- CsNC (space group Amm2, No. 38), (010)-oriented surface, 14.4 Å film: HSE06 hybrid DFT calculated VBM–CBM gap 5.9 eV
- antimony trisulfide (space group Pnma, No. 62), ultrathin sheet, 1 layer: HSE06@PBE calculated VBM–CBM gap 1.8 eV [observed: bulk Sb2S3 (Pnma): band gap 1.62 eV]
- Li₂BiNbO₆ (space group R-3, No. 148), (11-20)-oriented surface, 5.3 Å film: HSE06@PBE calculated VBM–CBM gap 2.6 eV
- ordered Hf₀.₅Zr₀.₅O₂, (010)-oriented slab, about 10 Å thick (on the ordered crystal's own axes), with S for the outermost O: HSE06@PBE calculated VBM–CBM gap 3.7 eV
- MgCdZn3S5 (space group R3m), (11-20) surface, 7.8 Å film: revPBE+D3(BJ) calculated VBM–CBM gap 2.8 eV
- tetragonal bismuth oxyiodide, ultrathin sheet, 3 layers: HSE06@PBE calculated VBM–CBM gap 2.3 eV [observed: bulk BiOI (tetragonal, P4/nmm): band gap 1.9 eV (powder, UV-vis diffuse reflectance)]
- sodium zinc antimonide, (100)-oriented slab, about 9 Å thick, with Mg for the outermost Zn: DFT-LDA calculated VBM–CBM gap 0.3 eV
- MoGeSi (space group C2/m, No. 12), (110)-oriented surface, 9.0 Å film: DFT (PBEsol) calculated VBM–CBM gap 0.0 eV
- SnGeSi2O8 (space group P-1): HSE06@PBE calculated VBM–CBM gap 4.4 eV
- ordered Ga₀.₈Al₀.₂P (space group R3m, No. 160): revPBE calculated VBM–CBM gap 1.6 eV
- V₄SnGe₃H₄ (space group P-6m2, No. 187): DFT (PBE) calculated VBM–CBM gap 0.0 eV
- CaZn2As2 (space group P-3m1), (11-20) surface, 8.4 Å film: HSE06@PBE calculated VBM–CBM gap 1.5 eV
- ordered In₀.₅Ga₀.₅Sb (space group Cm, No. 8), (010)-oriented surface, 5.7 Å film: PBE+D4 calculated VBM–CBM gap 0.0 eV [observed: bulk In0.5Ga0.5Sb (alloy, F-43m): band gap 0.34 eV]
- Hf₂CO (space group R-3m, No. 166): DFT-LDA calculated VBM–CBM gap 0.0 eV
- SnGe2S3 (space group P3m1), (11-20) surface, 7.7 Å film: HSE06 hybrid DFT calculated VBM–CBM gap 1.4 eV
- MgV2O6 (space group C2/m), (010) surface, 5.2 Å film: DFT (PBE) calculated VBM–CBM gap 2.5 eV